Calculated properties

Calculations on SrPS4 in P-1, triclinic with DFT (PBEsol) yield an average volume per atom of 24.4 Å³ per atom.
With MACE-MPA-0 (machine-learned potential), we obtain for BaSrScSbO6 in R3, rhombohedral an E_f of -2.83 eV per atom.
With mBEEF, we obtain for Sc2Cu2Al2InSn in Cmmm (+0.75% biaxial strain in the (100) plane) a density of states N(E) averaged over approximately EF ± 0.2 eV of 0.434 states/eV per atom.
With DFT (r2SCAN), we obtain for K2AgMnBr6 in C2/m (spins alternating (010) planes) a net magnetization of 0.00 μB/atom.
With DFT (r2SCAN), we obtain for Sc3SnO in Pm-3m, cubic a lattice parameter a of 4.434 Å, a crystal density of 5.136 g cm⁻³ and an average distance from each atom to its closest neighbor of 2.400 Å.
With DFT (r2SCAN), we obtain for Ti2SnN in P63/mmc an E_f of -1.18 eV per atom.
Calculations on CsRbH2 in P4/mmm, tetragonal (+2.4% biaxial strain in the (110) plane) with DFT (PBEsol) yield a strain along the (110) plane normal of -1.252 %.
With hybrid DFT (HSE06), we obtain for Y4S3O4 in Amm2, orthorhombic (at 4.5 GPa) a calculated bandgap energy of 3.28 eV.
With TASK, we obtain for COS in R3m, rhombohedral (-1% biaxial strain in the (10-10) plane) (remark: doubtful) a CBM effective mass of 2.95 m_e.
Calculations on CuPS3 in P42/mnm, tetragonal (at 1 GPa) with hybrid DFT (HSE06) yield an average volume per atom of 21.0 Å³ per atom.
With DFT (r2SCAN), we obtain for AlHfTi2N4 in P2/m, monoclinic a crystal density of 7.529 g cm⁻³, an average distance from each atom to its closest neighbor of 2.108 Å, a lattice parameter a of 5.252 Å, a lattice constant b of 3.014 Å, a c of 5.272 Å and an angle between the a and c axes of the conventional cell of 109.3 deg.
With hybrid DFT (HSE06), we obtain for CdCu4S5 in I-4, tetragonal (on the lattice of MnCu4S5) a density of states N(E) averaged over approximately EF ± 0.2 eV of 0.468 states/eV per atom.
Calculations on TiWO5 in Pmc21, orthorhombic (+0.75% uniaxial strain along [100]) with DFT (PBEsol) yield a CBM effective mass of 1.01 m_e.
Calculations on InGa6Sb5As2 in R3m, rhombohedral with MACE-MPA-0 (machine-learned potential) yield a G_Hill of 24.70 GPa, a Young's modulus (Voigt–Reuss–Hill average) of 63.48 GPa, an elastic constant C11 of 88.66 GPa, an elastic constant C12 of 32.64 GPa, an elastic constant C13 of 25.91 GPa and an elastic constant C33 of 96.96 GPa.
With DFT (r2SCAN), we obtain for Pb3SnSe2Te2 in P4mm, tetragonal a CBM effective mass of 0.32 m_e.
Calculations on C6H5NTe3 in P21/m (at 1 GPa) with r²SCAN+D3(BJ) yield an average volume per atom of 13.9 Å³ per atom.
Calculations on Co2PdFe9 in P4/mmm with SCAN+rVV10 yield a density of states N(E) averaged over approximately EF ± 0.4 eV of 0.508 states/eV per atom, a spin polarisation of the electronic states near the Fermi level of -45.64 % and a maximum atom-resolved spin moment of 2.897 μ_B.
Calculations on Mg2HgZnS4 in P3m1, trigonal with DFT (LDA) yield a directionally averaged hole effective mass (harmonic mean) of 0.408 m_e.
Calculations on Be2Ge in Fm-3m, cubic with WC yield a density of states N(E) averaged over approximately EF ± 0.2 eV of 0.099 states/eV per atom.
Calculations on Cd3Zn2Se4Te in Imm2, orthorhombic with hybrid DFT (HSE06) yield a CBM effective mass of 0.11 m_e.
With M06-SX, we obtain for AuNCO in Cmcm, orthorhombic (at 8 GPa) a calculated Eg (direct) of 1.949 eV.
Calculations on Ag2Cu2O3 in I41/amd (at 9 GPa) with PBEsol+SOC (remark: doubtful) yield a density of states N(E) averaged over approximately EF ± 0.4 eV of 0.430 states/eV per atom and a maximum atom-resolved spin moment of 0.112 μ_B.
With mBEEF, we obtain for ZnH12TeO9 in R3, rhombohedral (at 3 GPa) a CBM effective mass of 1.73 m_e.
With HSE03+SOC, we obtain for Y2Ag2MgGa2 in P1, triclinic (P1 order) a density of states N(E) averaged over approximately EF ± 0.4 eV of 0.507 states/eV per atom.
Calculations on PtAu3Pd3Al in C2/c, monoclinic with PET-OMat-S (machine-learned potential) yield a lowest ω_opt(Γ) (< 0 if imaginary) of 28.54 cm⁻¹.
With hybrid DFT (HSE06), we obtain for RhSnS in P21/c, monoclinic a calculated bandgap energy of 0.57 eV.
Calculations on Ir12Co2Ni in I4/m (+0.8% biaxial strain in the (001) plane) with DFT (r2SCAN) (remark: doubtful) yield an energy difference ΔE with respect to the unstrained lattice of 2.894 meV per atom and an average in-plane stress (tensile positive) of 4.284 GPa.
With DFT (PBEsol), we obtain for AlB2-type MgB2 a lowest ω_opt(Γ) (< 0 if imaginary) of 339.2 cm⁻¹.
Calculations on AgMnI4 in C2, monoclinic with DFT (LDA) (remark: not the ground state) yield a density of states N(E) averaged over approximately EF ± 0.4 eV of 0.636 states/eV per atom and a maximum atom-resolved spin moment of 3.925 μ_B.
In experiments on GeBr4 (P21/c), the volume is 34.68 Å³/atom (93 K, diffraction). Calculations on GeBr4 in I-42m, tetragonal with MACE-MPA-0+D3(BJ) (machine-learned potential) yield an average volume per atom of 35.7 Å³ per atom.
With r²SCAN+D3(BJ), we obtain for Kr in Fm-3m, cubic (at 4 GPa) an average volume per atom of 32.3 Å³ per atom.
Calculations on CrB-type YGe with SCAN (remark: doubtful: it includes the strain energy of another functional's geometry) yield an E_f of -1.00 eV per atom.